Computed values

Compound & Space group & Case & Theory & Result & observed \\
\hline
LiMgPdAu intermetallic & F$\bar{4}$3m, No. 216 & - & PBE & formation energy -0.53 eV/atom & - \\
beta-GaAlO$_{3}$ & - & +1.2% equibiaxial strain in (010) & HSE06@PBE & calculated smallest direct gap 4.702 eV & GaAlO3 (alloy, R-3c): band gap = 6.45 eV (film, XPS energy-loss onset) \\
ScSe & P-3m1 & -2% biaxial strain in the (0001) plane & LDA & density of states within about 0.4 eV of the Fermi level 0.463 states/eV per atom & - \\
La$_{2}$RuTiO$_{6}$ (lanthanum ruthenium titanium oxide) & Fm$\bar{3}$m, No. 225 & at 10 GPa & PBE0 & calculated smallest direct gap 2.851 eV & - \\